First-principles data

DFT (LDA) run on orthorhombic CrB finished: volume per atom = 8 Å3/atom; vs experiment: volume = 8.50 Å³/atom (diffraction)
WC run on PtPdZn2 (space group Pmmm), -2% biaxial strain in the (001) plane finished: volume per atom = 14 Å3/atom
DFT (LDA) run on ZrVN2 (space group Pmmn) finished: magnetization M = 0.0 Bohr magnetons per atom
rev-vdW-DF2 run on ScGe₂SbTe₅ (space group No. 156), (0001) biaxial strain, ε = +3% (remark: doubtful) finished: average electron effective mass = 0.28 mₑ
LAK run on YScAlN₃ (space group No. 156) finished: formation energy = -1.6 eV/atom
PET-MAD-S 1.6 (machine-learned potential) run on InY6Li (space group P-6m2), on the lattice of CaY6Li finished: bulk modulus = 28 GPa
MACE-MPA-0 (machine-learned potential) run on NaLaHf₂O₆ (space group No. 123) finished: formation energy = -3.4 eV/atom
revPBE run on SnZn₅S₆ (space group No. 156) finished: formation energy = -0.6 eV/atom
hybrid DFT (HSE06) run on ordered VSe₁.₅Te₀.₅, nanosheet, keeping the Mo₂Se₃Te lattice (remark: doubtful: the run may have ended in a false, metastable or unconverged electronic or spin state) finished: calculated band gap = 0.5 eV
MACE-MPA-0+D3(BJ) (machine-learned potential) run on ScSi₂NbO₈ (space group No. 119) finished: formation energy = -3.0 eV/atom
HSE06@PBE run on K₆ZnTe₄ (space group No. 186), (0001) biaxial strain, ε = -1% finished: calculated band gap = 2.4 eV
r²SCAN+D4 run on CuAu-ordered Ga₀.₅Al₀.₅As (space group No. 115) finished: average electron effective mass = 0.16 mₑ
DFT (PBE) run on HfP (space group No. 225) finished: C44 = 47.31 GPa, ν (Hill average) = 0.270, longitudinal sound speed in the polycrystalline material = 5.131 km s⁻¹, polycrystalline transverse sound velocity = 2.879 km s⁻¹, Θ_D (elastic) = 363.8 K
DFT (PBE) run on SrCaAl2O6 (space group P4/mmm), +0.75% uniaxial strain along [001] finished: electronic density of states near the Fermi level (within about 0.2 eV) = 0.642 states/eV per atom, energy difference ΔE with respect to the unstrained lattice = 0.397 meV atom⁻¹, uniaxial stress (tension positive) = 1.619 GPa
PBE+D3 run on CdI2, sheet finished: calculated band gap = 2.4 eV
SevenNet-0 (machine-learned potential) run on SnGe2SiO8 (space group Immm), +4.5% uniaxial strain along [001], other dimensions held finished: energy difference ΔE with respect to the unstrained lattice = 20.65 meV atom⁻¹, uniaxial stress (tension positive) = 13.61 GPa
DFT (r2SCAN) run on BaSrHf₂O₆ (space group No. 44), [100], [010] shear strain component = +1.12% finished: mean nearest-neighbour (NN) spacing = 2.192 Å, shortest Sr–neighbor distance in the first coordination shell = 2.625 Å, longest Sr bond length in the first coordination shell = 2.735 Å
PET-MAD-S 1.6 (machine-learned potential) run on ordered W₀.₂₅Mo₀.₇₅Se₂ (space group No. 187) (remark: doubtful: it includes the strain energy of another functional's geometry) finished: formation energy = -0.7 eV/atom
DFT (PBEsol) run on SnZrS₂ (space group No. 166), pressure: 2 GPa finished: electronic density of states near the Fermi level (within about 0.2 eV) = 0.551 states/eV per atom, ⟨v_F⟩ = 5.519 10⁵ m/s
PET-MAD-S 1.6 (machine-learned potential) run on GaAl2Cl9 (space group P-3m1) finished: formation energy = -1.3 eV/atom
LAK run on GaScIn₂N₄ (space group No. 8) finished: hole conductivity effective mass (directional harmonic mean) = 0.552 mₑ
PET-OMAD-S (machine-learned potential) run on Y₂Sc₂InN₅ (space group No. 139) finished: lowest zone-center optical phonon frequency (negative if imaginary) = 98.83 cm⁻¹
SevenNet-l3i5 (machine-learned potential) run on ScCu₂InO₄ (space group No. 164) finished: bulk modulus = 126 GPa
DFT (r2SCAN) run on NiCu₈Al₃ (space group No. 119), keeping the NiCu₈Sn₃ lattice finished: electronic density of states near the Fermi level (within about 0.4 eV) = 0.339 states/eV per atom
PET-OMAD-S (machine-learned potential) run on ordered CdS₀.₂Se₀.₈ (space group No. 119) finished: polycrystalline shear modulus in the Voigt-Reuss-Hill approximation = 14.96 GPa, modulus of elasticity (Hill average) = 41.01 GPa, C11 = 78.05 GPa, C12 = 33.34 GPa, C13 = 47.13 GPa, C33 = 64.03 GPa
PET-OMat-S (machine-learned potential) run on La₂LuAlO₆ (space group No. 12), uniaxial strain ε = -1.2% along [010] finished: volume per atom = 13 Å3/atom
DFT (LDA) run on RuAl (space group No. 166) finished: volume per atom = 13 Å3/atom; vs experiment: RuAl (Pm-3m): volume = 13.39 Å³/atom (diffraction)
PET-MAD-S 1.6+D3(BJ) (machine-learned potential) run on InTe (space group No. 194) finished: lowest zone-center optical phonon frequency (negative if imaginary) = 16.26 cm⁻¹
MACE-MPA-0 (machine-learned potential) run on La₄Y₂O₉ (space group No. 146), (0001) biaxial strain, ε = -1% finished: energy difference ΔE with respect to the unstrained lattice = 2.278 meV atom⁻¹, average in-plane normal stress (+ tensile, − compressive) = -2.356 GPa
MACE-MPA-0 (machine-learned potential) run on Mn3Ni3SbP2 (space group P-6), +2.4% biaxial strain in the (0001) plane, other dimensions held finished: energy difference ΔE with respect to the unstrained lattice = 10.88 meV atom⁻¹, average in-plane normal stress (+ tensile, − compressive) = 5.339 GPa
WC run on ordered Mg₀.₇₅Zn₀.₂₅O (space group No. 123) finished: bulk modulus = 165 GPa
DFT (PBEsol) run on Al₈C₃Ge₃ (space group No. 12) finished: mean first-shell distance at the Ge site = 2.524 Å